First-principles data

Crystal; Symmetry; Case; experiment; Theory; Remark; Calculated E_g [eV]
cubic barium zirconate; -; +0.5% [111] uniaxial strain; unstrained BaZrO3 (cubic perovskite, Pm-3m): band gap 5.3 eV; PBE; -; 3.10
La5 O9 Y1; R3; -; -; HSE06@PBE; -; 5.69
Al2 Ga2 In1 P5; Cm; constrained to the InGa2Al2As5 lattice; -; HSE06@PBE; -; 1.86
Se4 Sn1 Zr1; P-4m2; 1 GPa; -; PBE; -; 0.00
Cu2SbPSe6; -; sheet; -; r²SCAN; -; 0.00
wurtzite copper(I) iodide; -; +2% [0001] uniaxial strain; unstrained CuI (sphalerite, F-43m): band gap 2.95 eV (298 K, direct); PBEsol0; -; 2.43
thenardite (sodium sulfate); Fddd; -; -; WC; -; 5.48
Cd1 Mg1 Se10 Zn8; P3m1; (10-10) plane strained biaxially by -1.5%; -; LDA; -; 0.74
F4 Pb1 Sr1; P4/mmm; -; -; HSE06@PBE; -; 5.59
Al2 Bi1 Ni4 Sb1; Pm; +1% [001] uniaxial strain; -; AM05; -; 0.00
FeIn2S4 (iron indium sulfide); Fd-3m; +3.6% uniaxial deformation along [001], cell otherwise fixed; unstrained FeIn2S4 (alloy, Fd-3m): band gap 1.45 eV (80 K, optical transmission); PBEsol; -; 0.00
Ba2FeTaO6 (barium iron tantalate); P4/mmm; -2.4% [100] uniaxial strain; -; PBE; not the ground state; 0.00
ScGaN2; P3m1; -; -; GW (G0W0@PBE); -; 3.08
Fe1 Ni4; C2/m; +1.6% uniaxial deformation along [100], cell otherwise fixed; -; PBE; -; 0.00
Bi1 In2 Sb1 Se3 Te3; -; isolated sheet, constrained to the BiAs2SbSe3Te3 lattice; -; PBEsol; -; 0.00
B1 C2 N1; Pmm2; -; B1 C2 N1 (phase not stated): band gap 2.0 eV; r²SCAN; -; 2.00
ordered Mg0.5Zn0.5Te; P3m1; (0001) plane strained biaxially by -1%; -; WC; -; 1.15
InGaZnO4 (IGZO); R3m; -; InGaZnO4 (R-3m): band gap 3.27 eV (powder, optical gap); HSE06; -; 2.97
ordered W0.5Mo0.5S2; P-6m2; -; W0.5Mo0.5S2 (alloy, P63/mmc): band gap 1.4 eV (photoluminescence at ambient conditions); GW (G0W0@PBE); -; 1.33
Ge1 Nb1 Si1 V1; Pmm2; 10 GPa; -; AM05; -; 0.00
Ag2H2PCl; Amm2; at 12 GPa; -; SCAN; -; 0.00
ZrS3 (zirconium trisulfide); P21/m; -; optical gap 2.08 eV (ZrSe3 type, single crystal, indirect exciton gap, E perpendicular to b, optical absorption); GW (G0W0@PBE); -; 1.92
Hf1 Li2 Mo1 O6; R3; (0001) plane strained biaxially by -0.8%; -; PBEsol; -; 3.10
Hg1 S1 Se1 Zn1; R3m; (0001) plane strained biaxially by -1%; -; PBEsol; -; 0.00